C5H6AuCl2N11 (P-1): calculated and measured properties

Volume: experiment: 12.93 Å³/atom (150 K, diffraction) | calculated: r2SCAN+rVV10 12.41 Å³/atom